compound; symmetry; case; lab value; functional; remark; highest optical phonon frequency at Γ [1/cm]
CsCl-type TaMo; -; on the lattice of MoW; -; GGA-PBEsol; without LO-TO splitting; 249
PbAl₂ZrO₆; R32; -; -; GGA-PBEsol; without LO-TO splitting; 754
ScCdGa; P6̄m2; -; -; GGA-PBEsol; without LO-TO splitting; 208
CdHg₃S₂Te₂; R3m; -; -; GGA-PBEsol; without LO-TO splitting; 264
rock-salt InN; -; -; InN (F-43m): highest zone-centre phonon = 457 cm⁻¹ (film, Raman scattering); SevenNet-l3i5 (machine-learned potential); without LO-TO splitting; 263
trigonal Se; -; +3% uniaxial strain along [11-20]; unstrained Se (P3221): highest zone-centre phonon = 237 cm⁻¹ (Raman-active A1 mode); MACE-MPA-0+D3(BJ) (machine-learned potential); without LO-TO splitting; 208
KCuF₆; R3̄; -; -; PET-MAD-S 1.6 (machine-learned potential); without LO-TO splitting; 666
Mg₂La₂Sb₂P; I4/mmm; -; -; GGA-PBEsol; without LO-TO splitting; 532
Rh₂CoAs; I4/mmm; -; -; SevenNet-l3i5 (machine-learned potential); without LO-TO splitting; 194
CdInAsTe; R3m; -; -; r²SCAN; without LO-TO splitting; 202
rock-salt NpS; -; +1.6% biaxial strain in the (001) plane; -; GGA-PBEsol; without LO-TO splitting; 312
Y2Pt3PdSn2; P3m1; -; -; GGA-PBEsol; without LO-TO splitting; 184
TiNiGe half-Heusler; -; -; -; SevenNet-l3i5 (machine-learned potential); without LO-TO splitting; 285
Na₂ZnSiSe₄; I4̄2m; -; -; GGA-PBEsol; without LO-TO splitting; 429
CsKTeF₆; P312; -; -; SevenNet-l3i5 (machine-learned potential); without LO-TO splitting; 468
ordered Ta₀.₅Nb₀.₅As; Imm2; -; -; r²SCAN; without LO-TO splitting; 266
PbGeTeO₆; P6̄c2; -; -; SevenNet-l3i5 (machine-learned potential); without LO-TO splitting; 675
PbZnTe₂; R3m; +2% biaxial strain in the (0001) plane; -; r²SCAN+D3(BJ); without LO-TO splitting; 203
ErPdAs; F4̄3m; -; -; PET-OMat-S (machine-learned potential); without LO-TO splitting; 153
BaSbAsO₆; P3̄1m; -; -; MACE-MPA-0 (machine-learned potential); without LO-TO splitting; 684
LaCoIr; Imma; at 5 GPa; -; GGA-PBEsol; without LO-TO splitting; 238
Hf₅Bi₄; I4/m; -; -; GGA-PBEsol; without LO-TO splitting; 151
Hf₂ZrO; Cc; -; -; MACE-MPA-0 (machine-learned potential); without LO-TO splitting; 401
Ta₆VCrMn₈; I4/mmm; -; -; r²SCAN; without LO-TO splitting; 329
Au₃Ag₄Cu₂Sn₃; P3m1; -; -; PET-MAD-S 1.6 (machine-learned potential); without LO-TO splitting; 201
Bi₂SO₅; P1; -; -; GGA-PBEsol; without LO-TO splitting; 941
La₄AsSe₇; P4̄m2; -; -; GGA-PBEsol; without LO-TO splitting; 183
AuBiS₂; R3̄m; -; -; GGA-PBEsol; without LO-TO splitting; 251
ScBi₂Se₄; R3̄m; -; -; rVV10; without LO-TO splitting; 247
CdPtPd₂; P4/mmm; -; -; GGA-PBEsol; without LO-TO splitting; 206
CaSiSeO₆; P312; -; -; GGA-PBEsol; without LO-TO splitting; 762
B2 NiAl; Pm3̄m; -; -; AM05+SOC; without LO-TO splitting; 309